* K2Ta3Se6 (P-62m): r²SCAN volume 24.3 Å³/atom
* NbRe₅N₃ (No. 186): r²SCAN density 16.90 g/cm³, energy above competing phases 51 meV/atom, cohesive energy 6.84 eV/atom, states at Fermi level 0.37 per eV per atom
* Pb₂ZrO₆(211) slab (No. 136): r²SCAN (remark: perhaps lowered by a distortion) surface energy 1.08 J/m2
* La12BiNb3O28 (P1): HSE net magnetic moment 0.00 μB/atom
* Th₃Be₂GaSi₄ (No. 164): r²SCAN density 7.55 g/cm³, energy above competing phases 72 meV/atom, cohesive energy 5.24 eV/atom, states at Fermi level 0.58 per eV per atom
* Y₃Cd₂Ga₄Ge₂(01-14) slab (No. 164): r²SCAN work function 3.89 eV
* Na₃Mg₂TaO₆ (No. 12): r²SCAN density 5.00 g/cm³, energy above competing phases 7 meV/atom, cohesive energy 5.30 eV/atom
* Zr5Ge4 (P21/c), dilute Cu solute: r²SCAN heat of solution of Cu 0.64 eV, heat of solution of Cu at saturation 0.71 eV, change of volume by one atom of Cu -1.4 Å³, excess of the heat at saturation over that from the element 0.07 eV
* PrRu₂Si₂ (No. 70): r²SCAN formation energy -0.86 eV/atom
* YCo2Si2 (I4/mmm), (105) surface, no spin: r²SCAN surface energy 2.01 J/m2
* LiIn5Se4S4 (F-43m): r²SCAN+rVV10 density 5.00 g/cm³, energy above competing phases 1 meV/atom, cohesive energy 3.55 eV/atom
* Ta2WCo3Ga2As (C222): r²SCAN density 11.56 g/cm³, energy above competing phases 74 meV/atom, cohesive energy 5.47 eV/atom
* wülfingite (zinc hydroxide): r²SCAN shear modulus 17 GPa, Young's modulus 46 GPa
* ordered Mg₀.₇₅Zn₀.₂₅O (No. 65): HSE06 with spin-orbit coupling where it matters, over all directions mean electron effective mass 0.33 m_e
* ZnHfN2 (P3m1): r²SCAN volume 12.1 Å³/atom
* Na₂₃AuSi₁₂O₃₆ (No. 1): derived from HSE06, and from the study of self-trapping (r²SCAN, with the carrier's self-interaction removed), with any spin-orbit correction calculated band gap, with any spin-orbit shift, less the depth of the self-trapped hole's level 2.86 eV
* CaGeAs (No. 63): r²SCAN+rVV10 formation energy -0.69 eV/atom
* In2Cr3O12 (R-3): HSE calculated band gap 3.86 eV
* ordered SnSe₀.₇₅S₀.₂₅ (No. 166): r²SCAN+rVV10 calculated band gap 0.30 eV; vs experiment: SnSe0.75S0.25 (alloy, Pnma): band gap 0.94 eV (300 K)
* Mo₂InB₂ (No. 119): r²SCAN density 8.25 g/cm³, cohesive energy 5.53 eV/atom, states at Fermi level 0.367 per eV per atom
* scheelite strontium tungstate: a hybrid's calculation of manganese's light (HSE06 ΔSCF on r²SCAN+U's structure, scaled to measurement) energy of Mn²⁺'s emission 2.34 eV
* ordered CdI₁.₅Br₀.₅ (No. 36): HSE volume 50.0 Å³/atom
* HfTi₂B₆(10-12) slab (No. 166): r²SCAN work function 4.17 eV
* AgBi2TaTe2O10 (P-1): HSE calculated band gap 3.72 eV
* B-Nb2O5 (C2/c): a learned potential, on slabs that it relaxed and DFT didn't mean surface energy of the equilibrium shape, from slabs that a learned potential relaxed and DFT didn't 1.12 J/m², share of the equilibrium shape on its main form of face, from slabs that a learned potential relaxed and DFT didn't 26 %, flatness of the equilibrium shape, from slabs that a learned potential relaxed and DFT didn't 1.06, elongation of the equilibrium shape, from slabs that a learned potential relaxed and DFT didn't 1.32, sphericity of the equilibrium shape, from slabs that a learned potential relaxed and DFT didn't 0.93
* Be2GeSiAs4 (Pc): HSE06 with spin-orbit coupling calculated band gap 1.26 eV
* KLaNb₄O₁₂ (No. 26): r²SCAN depth of the self-trapped electron's level 0.71 eV, electron self-trapping energy 0.23 eV
* ordered Ba₀.₅Sr₁.₅GaNbO₆(110) slab (No. 72): r²SCAN surface energy 1.26 J/m2
* CaYZn₁₇ (No. 160): r²SCAN mean energy of a set of vacancies 0.88 eV
* MgTaAs2 (P63/mmc): r²SCAN volume 18.9 Å³/atom
* Ag₉Zr₃O₁₆ (No. 81): r²SCAN (remark: the magnetic order is undecided) net magnetic moment 0.11 μB/atom
* Mn₂VAl (No. 225): r²SCAN bulk modulus 106 GPa